[HSE06@PBE] liberite (lithium beryllium silicate), uniaxial strain ε = +1.5% along [010]: calculated smallest direct gap = 8.136 eV
[HSE06@PBE] Sn2HfSiO8 [C2]: calculated smallest direct gap = 4.892 eV
[GW (G0W0@PBE)] boron nitride [F-43m]: calculated smallest direct gap = 11.03 eV [observed: BN (hexagonal (layered), P63/mmc): smallest direct gap 6.42 eV (film, 300 K, photocurrent excitation spectroscopy)]
[optB88-vdW] WMo3Te8 [Imm2]: calculated smallest direct gap = 0.851 eV
[HSE06@PBE] In2GeSiO7 [Cm], biaxial ε∥ = +1.2%, (001) plane: calculated smallest direct gap = 4.147 eV
[HSE06@PBE] InGa3O6 [Cm], biaxial ε∥ = +1.5%, (001) plane: calculated smallest direct gap = 3.087 eV [observed: In0.5Ga1.5O3 (alloy, monoclinic beta-Ga2O3 type (dominant), C2/m): band gap 4.55 eV (film)]
[revTPSS] Y3AlO6 [Cm]: calculated smallest direct gap = 4.067 eV
[PBE0] HgZnSTe [R3m]: calculated smallest direct gap = 1.128 eV